{"formula": "SrCaVO4", "sg": "I4mm", "xc": "DFT (LDA)", "density of states within about 0.2 eV of the Fermi energy [states/eV per atom]": 0.310, "spin polarisation of the electronic states near the Fermi level [%]": 76.36, "maximum local spin moment [Bohr magnetons]": 0.552}
{"formula": "InMn2O6Sc", "sg": "P-3m1", "case": "spins alternating (0001) planes", "xc": "DFT-r2SCAN", "density of states within about 0.2 eV of the Fermi energy [states/eV per atom]": 0.097, "maximum local spin moment [Bohr magnetons]": 3.720}
{"formula": "WC-type NV", "xc": "DFT-PBE", "remark": "doubtful", "density of states within about 0.2 eV of the Fermi energy [states/eV per atom]": 0.150}
{"formula": "O6PbRu2Sr", "sg": "Amm2", "xc": "DFT-PBE", "density of states within about 0.2 eV of the Fermi energy [states/eV per atom]": 0.548}
{"formula": "Mn2Zn2N", "sg": "Cmmm", "xc": "DFT (LDA)", "remark": "not the ground state", "density of states within about 0.2 eV of the Fermi energy [states/eV per atom]": 0.873, "spin polarisation of the electronic states near the Fermi level [%]": -37.82, "maximum local spin moment [Bohr magnetons]": 1.294}
{"formula": "Al3C3Sc", "sg": "P-6m2", "xc": "DFT-PBEsol", "density of states within about 0.2 eV of the Fermi energy [states/eV per atom]": 0.506, "polycrystalline shear modulus in the Voigt-Reuss-Hill approximation [GPa]": 21.66, "isotropic Young's modulus in the Voigt–Reuss–Hill (VRH) scheme [GPa]": 61.55, "elastic stiffness coefficient c11 [GPa]": 226.5, "elastic stiffness coefficient c12 [GPa]": 150.8, "elastic stiffness coefficient c13 [GPa]": 49.98}
{"formula": "BiCa2O6Ta", "sg": "P4/mmm", "xc": "AM05", "density of states within about 0.2 eV of the Fermi energy [states/eV per atom]": 0.110}
{"formula": "Cu5In4Sn", "sg": "Cm", "xc": "rSCAN", "density of states within about 0.2 eV of the Fermi energy [states/eV per atom]": 0.276}
{"formula": "Au2S3Sn", "sg": "Imm2", "case": "on the lattice of Au2SnSe3", "xc": "DFT-PBEsol", "remark": "doubtful: the cells may differ in a second way, such as a distortion that only some of them made, so their differences needn't come from the stated change", "density of states within about 0.2 eV of the Fermi energy [states/eV per atom]": 0.182}
{"formula": "CHfN4Zr4", "sg": "R3m", "xc": "vdW-DF2", "density of states within about 0.2 eV of the Fermi energy [states/eV per atom]": 0.321}
{"formula": "CoRuAl2", "sg": "P4/mmm", "case": "+3% uniaxial strain along [001]", "xc": "WC", "density of states within about 0.2 eV of the Fermi energy [states/eV per atom]": 0.525, "average Fermi velocity [10⁵ m/s]": 4.136}
{"formula": "Si4TiW2Zr", "sg": "Pmm2", "case": "on the lattice of TiW2NbSi4", "xc": "DFT-PBE", "density of states within about 0.2 eV of the Fermi energy [states/eV per atom]": 0.454}
{"formula": "AsBiGaIn", "sg": "Pmm2", "xc": "DFT-PBEsol", "remark": "doubtful", "density of states within about 0.2 eV of the Fermi energy [states/eV per atom]": 0.083}
{"formula": "Au2CuInSn4", "sg": "P2/m", "case": "+1.5% uniaxial strain along [100]", "xc": "optB86b-vdW", "density of states within about 0.2 eV of the Fermi energy [states/eV per atom]": 0.431}
{"formula": "alpha-NiS", "case": "+2.4% biaxial strain in the (0001) plane", "xc": "DFT-PBE", "density of states within about 0.2 eV of the Fermi energy [states/eV per atom]": 0.716, "average Fermi velocity [10⁵ m/s]": 3.487, "strain energy [meV per atom]": 10.51, "average in-plane stress (tensile positive) [GPa]": 5.147}
{"formula": "CHf2N2Zr", "sg": "P3m1", "xc": "TPSS", "density of states within about 0.2 eV of the Fermi energy [states/eV per atom]": 0.275}
{"formula": "AlCo", "sg": "Pmm2", "case": "started as Pmm2", "xc": "DFT (LDA)", "density of states within about 0.2 eV of the Fermi energy [states/eV per atom]": 0.966, "spin polarisation of the electronic states near the Fermi level [%]": -42.35, "maximum local spin moment [Bohr magnetons]": 1.055}
{"formula": "Bi2In2Pt", "sg": "C2/c", "case": "+3.6% biaxial strain in the (001) plane, other dimensions held", "xc": "DFT-PBE", "remark": "doubtful", "density of states within about 0.2 eV of the Fermi energy [states/eV per atom]": 0.537}
{"formula": "fcc Ni", "case": "at 12 GPa", "xc": "DFT-r2SCAN", "density of states within about 0.2 eV of the Fermi energy [states/eV per atom]": 1.231, "average Fermi velocity [10⁵ m/s]": 3.557, "spin polarisation of the electronic states near the Fermi level [%]": -76.99, "maximum local spin moment [Bohr magnetons]": 0.704, "observed": "Ni (Fm-3m) at ambient pressure: ordered moment = 0.62 μB (for Ni, neutron scattering)"}
{"formula": "Fe4MnNi2", "sg": "R-3m", "xc": "DFT-PBE", "density of states within about 0.2 eV of the Fermi energy [states/eV per atom]": 1.573, "spin polarisation of the electronic states near the Fermi level [%]": -18.73, "maximum local spin moment [Bohr magnetons]": 2.537}
{"formula": "K", "sg": "Fm-3m", "xc": "r²SCAN+D4", "density of states within about 0.2 eV of the Fermi energy [states/eV per atom]": 0.726, "average Fermi velocity [10⁵ m/s]": 8.654, "polycrystalline shear modulus in the Voigt-Reuss-Hill approximation [GPa]": 1.22, "isotropic Young's modulus in the Voigt–Reuss–Hill (VRH) scheme [GPa]": 3.30, "energy relative to the body-centred cubic (bcc) structure [meV per atom]": 2.75, "Voigt-Reuss-Hill Poisson ratio ν_VRH": 0.351, "observed": "K (bcc, Im-3m): Young's modulus = 3.6 GPa, Poisson's ratio = 0.35 (polycrystal, derived from measured elastic moduli); K (phase not stated): shear modulus = 1.3 GPa (90 K, low reliability)"}
{"formula": "Se2Sn2Te4Zr", "case": "freestanding sheet", "xc": "rSCAN", "density of states within about 0.2 eV of the Fermi energy [states/eV per atom]": 0.254}
{"formula": "Pt2TlZn", "sg": "P4/mmm", "xc": "vdW-DF", "density of states within about 0.2 eV of the Fermi energy [states/eV per atom]": 0.455, "average Fermi velocity [10⁵ m/s]": 5.345}
{"formula": "Ag6InSn", "sg": "P4/mmm", "xc": "DFT-PBEsol", "remark": "doubtful", "density of states within about 0.2 eV of the Fermi energy [states/eV per atom]": 0.325}
{"formula": "TiMoTe4", "case": "sheet, on the lattice of WMoTe4", "xc": "r²SCAN+SOC", "density of states within about 0.2 eV of the Fermi energy [states/eV per atom]": 0.632}
{"formula": "Al2C2Hf3Pb3", "sg": "P-4m2", "xc": "DFT-PBE", "density of states within about 0.2 eV of the Fermi energy [states/eV per atom]": 0.497}
{"formula": "C4GeSi4Sn", "sg": "P3m1", "case": "+1.5% biaxial strain in the (0001) plane", "xc": "GFN1-xTB (tight binding)", "density of states within about 0.2 eV of the Fermi energy [states/eV per atom]": 0.327, "strain energy [meV per atom]": 6.939, "average in-plane stress (tensile positive) [GPa]": 5.144}
{"formula": "rock-salt AsSn", "sg": "Fm-3m", "xc": "WC", "density of states within about 0.2 eV of the Fermi energy [states/eV per atom]": 0.311, "average Fermi velocity [10⁵ m/s]": 15.10}
{"formula": "beta-In2Se3", "xc": "optB88-vdW", "density of states within about 0.2 eV of the Fermi energy [states/eV per atom]": 0.098}
{"formula": "AuAg7", "sg": "Pmm2", "xc": "WC", "density of states within about 0.2 eV of the Fermi energy [states/eV per atom]": 0.263}
{"formula": "Pb2ZrRuO6", "sg": "P4/mmm", "xc": "DFT-PBE", "density of states within about 0.2 eV of the Fermi energy [states/eV per atom]": 0.319, "spin polarisation of the electronic states near the Fermi level [%]": -18.84, "maximum local spin moment [Bohr magnetons]": 1.141}
{"formula": "ZrVSb2Cl2", "case": "sheet", "xc": "AM05", "density of states within about 0.2 eV of the Fermi energy [states/eV per atom]": 0.579}